Calculations on KLi2SbTe4 in I-42m with r²SCAN+rVV10 yield a shear modulus G of 9 GPa and an elastic modulus (E) of 24 GPa.
With HSE06, we obtain for AsGa2Ge2Te in R-3m a theoretical smallest direct band-gap energy Eg,dir of 1.08 eV.
Calculations on Cs2F in P63/mmc with HSE06 yield a theoretical energy gap of 0.0 eV.
Calculations on SbAsO4 in P21/m with r²SCAN yield a bulk modulus B0 of 30 GPa.
With HSE06, we obtain for BaO6TeTi in Pnma a theoretical energy gap of 3.5 eV.
With r²SCAN+U, we obtain for SrLa15Ni8O32 in P1 a mass per unit volume of 6.90 g/cm³ and a formation energy with respect to competing phases of 6 meV/atom.
With r²SCAN, we obtain for the (001) surface of CdZnF4 in I41/a an E_vac − E_VBM of 8.8 eV.
With HSE06, we obtain for As4Be2GeSi in I-4 a theoretical energy gap of 1.2 eV.
With r²SCAN, we obtain for Au12Ba2Ge7 in P-3 a r²SCAN adsorption energy of H of -0.14 eV, a r2SCAN-calculated adsorption energy E_ads for CO of -0.34 eV and an E_ads(H) − E_ads(CO) (r²SCAN) of 0.20 eV.
With HSE06, we obtain for Rb3VSe4 in Pnma a theoretical energy gap of 2.2 eV.
With r²SCAN+rVV10, we obtain for BiSbSiSrTh2 in P3m1 a theoretical energy gap of 0.0 eV.
With r²SCAN+rVV10, we obtain for the (1 1 0) facet of Al5Li3Te8 in P1 (remark: may be polar) a specific surface energy of 0.5 J/m2.
Calculations on the (100) surface of DyAlO3 in Pnma with r²SCAN yield a specific surface energy of 1.7 J/m2.
With r²SCAN, we obtain for SbTiZn in P4/nmm a mass per unit volume of 6.72 g/cm³, a cohesive energy of 3.07 eV atom⁻¹ and a N(EF) of 0.72 per eV per atom.
With r²SCAN, we obtain for the (0 1 0) facet of Ge3MnMoNbZr3 in Pmn21 a work function Φ of 3.1 eV.
Calculations on CoCu4I5 in P1 with r²SCAN yield a V/N of 27 Å³ per atom.
With r²SCAN, we obtain for Fe2Be in I4/mcm a magnetic moment per atom of 1.6 μ_B/atom.
Calculations on Co6Hf9Sb10 in P-4 with r²SCAN+rVV10 yield a shear modulus G of 63 GPa and an elastic modulus (E) of 160 GPa.
With r²SCAN, we obtain for the (2 6 -1) facet of Cr2Si7Ti2Zn in C2/c a work function Φ of 4.2 eV.
With r²SCAN+rVV10, we obtain for Cd4Li3SbTe8 in P-4 a bulk modulus B0 of 29 GPa.
With r²SCAN, we obtain for inverse spinel Mg2TiO4 in Imma a bulk modulus B0 of 160 GPa. In experiments on Mg2TiO4 (cubic inverse spinel, Fd-3m), the bulk modulus is 166 GPa (powder, 300 K, high-pressure XRD).
With r²SCAN, we obtain for C4Hf3Sc in C2/m a heat of formation of -0.9 eV atom⁻¹.
Calculations on Ir2O9Sr5 in P321 with r²SCANh yield a theoretical smallest direct band-gap energy Eg,dir of 1.22 eV, a mass per unit volume of 6.99 g/cm³ and a formation energy with respect to competing phases of 24 meV/atom.
With r²SCAN, we obtain for IrRu3Se2Te6 in R-3 a mass per unit volume of 9.21 g/cm³, a formation energy with respect to competing phases of 66 meV/atom, a cohesive energy of 4.07 eV atom⁻¹ and a N(EF) of 0.28 per eV per atom.